Simulation summary

Co12TaMo3 in R-3m
functional: SevenNet-0 (machine-learned potential)
lowest optical phonon at the zone centre (negative if imaginary): 64.40 cm⁻¹

CsAs4F13 in I-4
functional: r²SCAN
calculated smallest direct gap: 6.058 eV

HfGe2TiO8 in Pmm2, [010] axis strained uniaxially by +3%
functional: optB88-vdW
electron effective mass: 0.38 electron masses

Al8P3As5 in Cm, Cm ordering, 50% unlike pairs
functional: PET-MAD-S 1.6 (machine-learned potential)
energy relative to the Cm order with 46% unlike pairs: -1.409 meV/atom

SnSi7 in R3, -3% biaxial strain in the (11-20) plane
functional: DFT-LDA
calculated band gap: 0.00 eV

HfSrSb2Te2 in P4mm
functional: GGA-PBEsol
remark: without LO-TO splitting
highest zone-center phonon: 154 cm⁻¹

SnGe3O8 in Cmmm, [010] axis strained uniaxially by -1.2%
functional: rigid-ion Morse (force field)
energy relative to the unstrained cell: 2.153 meV/atom
uniaxial stress, positive in tension: -5.767 GPa

InScYN3 in C2/m, pressure: 4 GPa
functional: r²SCAN
volume: 12.7 Å³ per atom

B2 PtMn in Pm-3m
functional: WC
remark: not the ground state
magnetic moment: 2.20 μB per atom

RuGe in P213, constrained to the CoGe lattice
functional: PW91
calculated band gap: 0.15 eV
measured: unstrained RuGe (B20 cubic, P213): band gap 0.15 eV (ceramic, electrical resistivity)

Ge3STe2 in P-3m1
functional: PET-OMAD-S (machine-learned potential)
bulk modulus: 57 GPa

rock-salt silver chloride, +4.5% shear deformation between [001] and [110]
functional: GFN1-xTB (tight binding)
energy relative to the unstrained cell: 0.352 meV/atom
shear stress: 0.117 GPa